First-principles data

We ran r2SCAN on Bi₂MgO₆Ti (space group P2₁/c) and found that its net magnetic moment is 0.00 μB/atom. When Ba2CeO4 (space group Pbam) is calculated with PBEsol, the net magnetic moment is 0.00 μB/atom. We ran r2SCAN on MnNi₅ (space group P2/m) and found that its net magnetic moment is 1.22 μB/atom. When Br₆MgSr₂ (space group P2₁/c) is calculated with r2SCAN, the net magnetic moment is 0.00 μB/atom. When CeZrSi2 (space group P21/m) is calculated with r2SCAN, the net magnetic moment is 0.00 μB/atom. We ran r2SCAN on GaLu₃Ni (space group C2/m) and found that its net magnetic moment is 0.14 μB/atom. When BaCs₂Nb₂O₇ (space group C2/m) is calculated with r2SCAN, the net magnetic moment is 0.00 μB/atom. We ran PBEsol on antiperovskite CGaMn₃ and found that its net magnetic moment is 0.77 μB/atom. Measurements on it find a saturation moment per atom of 0.6622 μB (powder, in a saturating field, 4.2 K, high-field magnetisation). When Al₂Cs₄O₅ (space group P3̄m1) is calculated with r2SCAN, the net magnetic moment is 0.00 μB/atom. We ran r2SCAN on Nb5Te4 (space group I4/m) and found that its net magnetic moment is 0.00 μB/atom. When YAlO3 (space group Imma) is calculated with r2SCAN, the net magnetic moment is 0.00 μB/atom. We ran r2SCAN on wurtzite AlSb (space group P63mc) and found that its net magnetic moment is 0.00 μB/atom. We ran r2SCAN+rVV10 on O₃Tl₂Zn₂ (space group R32) and found that its net magnetic moment is 0.00 μB/atom. We ran r2SCAN on Li₃O₃Sb (space group R3̄) and found that its net magnetic moment is 0.00 μB/atom. When O₆PbSn₂ (space group P3̄1m) is calculated with r2SCAN+rVV10, the net magnetic moment is 0.00 μB/atom. When Cu2ZrGa (space group Fm-3m) is calculated with PBE, the net magnetic moment is 0.00 μB/atom.